DFT results

formula & symmetry & system & theory & result & expt. \\
\hline
rock-salt TiN & Fm-3m & (001) surface, 8.4 Å film & PET-MAD-S 1.6 (machine-learned potential) & surface formation energy 1.30 J/m2 & - \\
baddeleyite-type TiO$_{2}$ & - & (001) slab, t$_{film}$ = 7.5 Å & DFT (PBE) & ionization potential 7.63 eV & TiO2 (P42/mnm): ionisation energy 7.36 eV (single crystal, (001) face, photoelectron spectroscopy) \\